Calculated properties

Experiment gives Mn3Ge (Pm-3m) an ordered moment of 0.87 μB (powder, for Mn, saturation magnetisation per Mn). PBE gives manganese germanide (Mn3Ge) in #221 a density of states within about 0.2 eV of the Fermi level of 1.094 states/eV per atom, a mean Fermi velocity of 1.885 10⁵ m/s, a spin polarisation near the Fermi level of 59.55 % and a largest spin moment on one atom of 1.705 μB.
PBEsol gives gold arsenide (Au2As) in #227 a density of states within about 0.2 eV of the Fermi level of 0.255 states/eV per atom.
When unstrained Fe0.5Ni0.5 (alloy, Fm-3m) is measured, the ordered moment is 2.54 μB (single crystal, for Fe, 300 K, disordered, neutron scattering). PBE predicts that the Ni-Fe compound NiFe in #166 ((0001)-plane biaxial strain: +1.5%, cell clamped out of plane) has a density of states within about 0.2 eV of the Fermi level of 0.897 states/eV per atom, a mean Fermi velocity of 3.446 10⁵ m/s, a spin polarisation near the Fermi level of -58.24 % and a largest spin moment on one atom of 2.523 μB.
PBE gives Sb2S2Te in #139 (fixed In2S2Te cell) (remark: doubtful) a density of states within about 0.2 eV of the Fermi level of 0.219 states/eV per atom.
r²SCAN predicts that GeV3C3Sn in #25 (P = 6 GPa) has a density of states within about 0.2 eV of the Fermi level of 0.447 states/eV per atom.
WC gives Ni5Zn2Al3 in P4/mmm a density of states within about 0.2 eV of the Fermi level of 0.511 states/eV per atom.
PBEsol gives CoCuGeSi in #6 (+1.6% [010] uniaxial strain) a density of states within about 0.2 eV of the Fermi level of 0.349 states/eV per atom, an energy relative to the unstrained cell of 1.146 meV/atom and a uniaxial stress, positive in tension of 1.431 GPa.
PBEsol predicts that the Li-Ag-Al compound LiAg2Al in #225 has a density of states within about 0.2 eV of the Fermi level of 0.268 states/eV per atom, a mean Fermi velocity of 12.22 10⁵ m/s, a Drude plasma energy (mean over directions) of 8.417 eV and a resistivity times mean free path, ρλ (mean over directions) of 8.654 10⁻¹⁶ Ω m².